Ge₅SiN₈ [F4̄3m] (-3% (001) biaxial strain, out-of-plane dimension fixed) was studied in GGA-PBEsol, where its directionally averaged hole effective mass (harmonic mean) equals 0.691 m0.
Within PBE0@PBE, MgCdS₂ [P3m1] (-2% [112̄0] uniaxial strain) is found to have a calculated band gap of 3.63 eV.
Within GGA-PBE, GeSi₂O₆ [C2] (remark: doubtful) is found to have a directionally averaged hole effective mass (harmonic mean) of 3.506 m0.
Within mBJ, Cu₂SnWO₆ [R3̄] is found to have a calculated band gap of 0.59 eV.
Within MACE-MPA-0 (machine-learned potential), Ti₅RuAlC₃ [R3m] is found to have a C44 of 61.98 GPa, a polycrystalline Poisson's ratio ν (Hill average) of 0.286, a speed of sound (longitudinal, polycrystalline) of 7.389 km s⁻¹, a polycrystalline transverse sound velocity of 4.046 km s⁻¹ and a Debye temperature derived from elastic moduli of 575.9 K.
Within GGA-PBE, Li₂TaNbO₆ [P4/m] (under an applied pressure of 3 GPa) is found to have a calculated band gap of 2.07 eV.
SiGe7 [P-43m] (+1.6% biaxial strain in the (111) plane) was studied in Tersoff (force field), where its energy difference ΔE with respect to the unstrained lattice equals 6.486 meV/atom and its half-trace of the in-plane stress tensor (compression negative) equals 2.840 GPa.
MgScAlO₄ [R3m] was studied in PBEsol0, where its calculated smallest valence-to-conduction band gap at the same k-point equals 6.699 eV.
Within PET-OMat-S (machine-learned potential), Fe₆CoNi [P4/mmm] is found to have a K0 of 163 GPa.
Zn₄SeTe₃ [R3m] (-1.5% [0001] uniaxial strain) was studied in Stillinger-Weber (force field), where its mean atomic volume equals 26.7 A^3/atom.
coloradoite (HgTe) was studied in PET-MAD-S 1.6+D3(BJ) (machine-learned potential), where its speed of sound (longitudinal, polycrystalline) equals 2.582 km s⁻¹, its polycrystalline transverse sound velocity equals 1.045 km s⁻¹ and its Debye temperature derived from elastic moduli equals 107.8 K. Experiment gives HgTe (F-43m) a longitudinal speed of sound of 2.76 km/s (298 K) and a Debye temperature of 143 K (zincblende, T → 0 limit, from elastic constants, ultrasonic pulse superposition).
Within MACE-MPA-0 (machine-learned potential), ZrNb₅CN₅ [P4mm] (+1.6% [001] uniaxial strain) is found to have a mean atomic volume of 11.5 A^3/atom.
Within GGA-PBEsol, LaBi₂ [Cmce] ((010) in-plane biaxial strain of -2%) is found to have a mean atomic volume of 30.9 A^3/atom.
Within MS2, ScYN₂ [P4/mmm] is found to have a calculated band gap of 0.33 eV.
Within r²SCAN, ferroelectric LiTaO₃ (-0.75% [112̄0] uniaxial strain) is found to have a mean atomic volume of 10.5 A^3/atom. Experimentally, unstrained LiTaO3 (R3c) has a volume of 10.57 Å³/atom (293 K, diffraction).
WMoS₄ [P6̄m2] ((0001) in-plane biaxial strain of +2%) was studied in GFN1-xTB (tight binding) (remark: doubtful: it relaxed to a cell whose proportions differ from the given one's by over 8%), where its mean atomic volume equals 17.9 A^3/atom.
Within GGA-PBEsol, Hf2NbMoN4 [P-6m2] (-0.5% biaxial strain in the (0001) plane) is found to have a mean atomic volume of 10.6 A^3/atom.
Within SevenNet-l3i5 (machine-learned potential), Hg₂MgSeTe₂ [I4̄m2] (remark: without LO-TO splitting) is found to have a maximum zone-center phonon frequency (no LO-TO splitting) of 241 cm⁻¹.
Within RPBE, CoRh [P4/mmm] (at 3 GPa) is found to have a mean atomic volume of 12.7 A^3/atom.
Within GGA-PBEsol, WMo [Cmmm] (-4.5% biaxial strain in the (001) plane, other dimensions held) is found to have a mean nearest-neighbor separation of 2.598 Å, a shortest Mo–neighbor distance in the first coordination shell of 2.598 Å and a d_max from Mo to its first coordination shell of 2.682 Å.
Within PBE+D3(BJ), SnNb₂S₆ [P3̄m1] is found to have a theoretical density of 4.646 g/cm^3, a mean nearest-neighbor separation of 2.503 Å, a lattice parameter a of 3.448 Å, a unit cell dimension c of 17.25 Å and an average Nb-site bond length (6 nearest neighbors) of 2.492 Å.
Within GGA-PBE, hcp Ag [P63/mmc] (-1.5% biaxial strain in the (0001) plane) (remark: without LO-TO splitting) is found to have a maximum zone-center phonon frequency (no LO-TO splitting) of 156 cm⁻¹.
Within r²SCAN, CsCl-type HfRu is found to have a mean atomic volume of 16.8 A^3/atom. Measurements on it find a volume of 16.77 Å³/atom (diffraction).
MgI₂O₆ [P2₁] was studied in LAK, where its calculated band gap equals 3.96 eV.
Within r²SCAN, L12 ScGa3 [Pm-3m] (remark: without LO-TO splitting) is found to have a maximum zone-center phonon frequency (no LO-TO splitting) of 257 cm⁻¹.
NaSmNi₄Si₂ [P6̄m2] was studied in PET-OMat-S (machine-learned potential), where its K0 equals 73 GPa.
In₂Al₂SbAs₃ [R3m] was studied in GGA-PBE (remark: doubtful: the gap is so narrow that the bands may be inverted), where its directionally averaged hole effective mass (harmonic mean) equals 0.094 m0.
Within PET-OMAD-S (machine-learned potential), Pt6GeSb [I4mm] is found to have a mean atomic volume of 15.8 A^3/atom.
Within GGA-PBE, ErCoGa₅ [P4/mmm] is found to have a mean atomic volume of 17.3 A^3/atom.
CuGaTi₂O₆ [R3] was studied in SevenNet-0 (machine-learned potential), where its heat of formation equals -2.29 eV per atom.
Within GGA-PBEsol, BaSnF₆ [R3̄] is found to have a theoretical density of 3.530 g/cm^3, a mean nearest-neighbor separation of 2.053 Å, a lattice parameter a of 6.168 Å, a unit cell dimension c of 15.85 Å and an average Ba-site bond length (6 nearest neighbors) of 2.579 Å.
Within EAM (force field), FePt3Ni2 [P2/m] (-1.6% biaxial strain in the (001) plane) is found to have an energy difference ΔE with respect to the unstrained lattice of 5.885 meV/atom and a half-trace of the in-plane stress tensor (compression negative) of -4.674 GPa.